compound, space group, system, theory, remark, result, measured
rocksalt lanthanum monoantimonide, -, -, rev-vdW-DF2, -, mean magnitude of the group velocity on the Fermi surface 6.026 10⁵ m/s, -
(010) ordered Hf0.5Zr0.5O2 surface, Pc, 5.0-Å-thick slab, PBEsol, -, specific surface energy 1.70 J/m^2, -
Al3Sn, I4/mmm, "neutral Sn vacancy, 32-atom supercell, Al-rich conditions", PBEsol, doubtful, defect formation energy 0.63 eV, -
Cd6ZnHgSe8, P1, -, revTPSS, doubtful: it includes the strain energy of another functional's geometry, formation energy from the elements -0.50 eV per atom, -
ordered Sn0.125Si0.375Ge0.5, Cm, -, r²SCAN, -, mean Ge–neighbor distance (4 nearest neighbors) 2.463 Å, -
(110) gallium orthoniobate surface, C2/m, 3.6-Å-thick slab, PBE, -, ionization potential (IP) 7.59 eV, -
MnP-type PdSi, Pnma, "(010) surface, 5.2 Å film", PBE, -, vacuum work function 4.57 eV, -
(100) Ag2HgSiTe4 surface, I-42m, 6.2-Å-thick slab, LDA, -, computed band gap 0.86 eV, -
HfZrS4, C2/m, -, MACE-MPA-0+D3(BJ) (machine-learned potential), -, mean atomic volume 21.8 A^3/atom, -
(11-20) ordered Hg0.5Zn0.5S surface, P3m1, 7.9-Å-thick slab, PBEsol+U, doubtful: it includes the strain energy of another functional's geometry, specific surface energy 0.25 J/m^2, -
Cd2HgSTe2, Imm2, -, LDA, -, mean atomic volume 30.4 A^3/atom, -
(100) Bi2OSe2 surface, P4/nmm, 8.1-Å-thick slab, HSE06@PBE, -, computed band gap 1.35 eV, -
FeCo2, -, "thin (001)-oriented layer, t_film ≈ 8 Å, surface ∥ parent {0001}_hex, Ru replacing the outermost Fe", optB88-vdW, -, electronic density of states near the Fermi level (within about 0.2 eV) 1.186 states/eV per atom; spin polarisation near the Fermi level -1.59 %; largest on-site spin moment 2.287 Bohr magnetons, -
V3Si4As2, C222, -, PET-MAD-S 1.6 (machine-learned potential), -, bulk modulus K 157 GPa, -
In7As6Sb, I-4m2, "substitutional Sn on the In site (site 4 of 4), Sn doping level: 7.14%", r²SCAN, -, "lattice parameter a 4.387 Å; c-axis lattice parameter 43.25 Å; doped-site bond distance d_avg, averaged over the 4 nearest neighbours 2.763 Å; relative change in mean atomic volume 1.017 %", -
matlockite-type bismuthyl iodide, -, "two-dimensional structure, 1-layer", r2SCAN+D3(BJ), -, ionization potential (IP) 6.57 eV, -
ordered In0.5Al0.5N, Cm, -, PBE+D3(BJ), doubtful, harmonic average of the effective mass of holes over crystal directions 0.494 m_0, -
CeNi2GaP, Fmm2, -, r2SCAN+rVV10+SOC, -, computed band gap 0.00 eV, -
InGa2Sb3, P3m1, "substitutional S on the Sb site (next to 3 Ga and 1 In), 1 in every 12 substituted", PBE, -, substitutional energy 0.05 eV, -
B2 SrCd, -, "substitutional Zr on the Sr site, Zr doping level: 12.5%", WC, -, electronic density of states near the Fermi level (within about 0.4 eV) 0.675 states/eV per atom, -
(001) KO4I surface, I4_1/a, 13.0-Å-thick slab, LDA, -, electron affinity 5.33 eV, -
Cs2Pd3Se4, Fmmm, -, PBE, -, mean atomic volume 31.1 A^3/atom, -
ZrMoSe2Te2, Pm, "neutral Se vacancy (site 2 of 2), supercell size: 24 atoms", rev-vdW-DF2, -, electronic density of states near the Fermi level (within about 0.4 eV) 0.557 states/eV per atom, -
(11-20) NaSn2As2 surface, R-3m, 4.1-Å-thick slab, r²SCAN, -, electronic density of states near the Fermi level (within about 0.2 eV) 0.417 states/eV per atom, -
AlN, Fm-3m, "Se substituting for N, 1 in 16", PBEsol, -, substitutional energy 8.66 eV, -
SnSe2, P6222, "(11-20) surface, 10.0 Å film", PBE+D3, -, vacuum work function 5.13 eV, "SnSe2 (1T (CdI2-type), P-3m1): work function = 5.35 eV (film, (001) face, UPS)"
(100) ordered W0.5Mo0.5Si2 surface, C2/m, 7.8-Å-thick slab, PBEsol, -, vacuum work function 4.50 eV, -
HfNbSe4, P2/m, "sheet, 1 layer", PET-OMAD-S (machine-learned potential), doubtful: it includes the strain energy of another functional's geometry, formation energy from the elements -1.03 eV per atom, -
Cd6S3SeTe2, P3m1, "Au substituting for Cd (site 3 of 6), 1 in 18", PBEsol, -, lattice parameter a 4.269 Å; c-axis lattice parameter 21.29 Å; relative change in mean atomic volume -1.122 %, -
normal spinel magnesium orthostannate, -, -, r2SCAN+D3(BJ)-ATM, -, formation energy from the elements -2.52 eV per atom, -
(100) beta-GaAlO3 surface, -, 11.5-Å-thick slab, HSE06@PBE, -, "computed direct gap Eg,dir 5.154 eV", "GaAlO3 (alloy, R-3c): band gap = 6.45 eV (film, XPS energy-loss onset)"
lithium gallium sulfide, I-42d, "substitutional As on the S site, 1 in every 16 substituted", PBE, -, "lattice parameter a 5.662 Å; c-axis lattice parameter 10.51 Å; doped-site bond distance d_avg, averaged over the 4 nearest neighbours 2.554 Å; relative change in mean atomic volume 1.350 %", -